- rhombohedral LaAlO₃ [R-3c]: LDA calculated widest gap near the Fermi level 3.678 eV, calculated gap between filled and empty levels 3.678 eV; vs experimental value: band gap = 5.6 eV (single crystal, optical measurement)
- 15R-SiC [R3m], Sn substituting for Si (site 3 of 5), 1 in 20: r²SCAN calculated widest gap near the Fermi level 2.151 eV, calculated gap between filled and empty levels 2.151 eV; vs experimental value: undoped SiC (15R, R3m): band gap = 3.0 eV (indirect)
- MgZn₅S₂Se₄ [Cm], neutral antisite Mg on the Zn sublattice (Mg_{Zn}) (site 5 of 5), 24-atom supercell: PBE0 calculated widest gap near the Fermi level 3.430 eV, calculated gap between filled and empty levels 3.430 eV
- Sn2S3Se, Sb substituting for Se in a sheet, 1 in 6: HSE06 calculated widest gap near the Fermi level 0.928 eV, calculated gap between filled and empty levels 0.928 eV, net spin moment of the cell 1 μB, largest spin moment on one atom 0.426 μB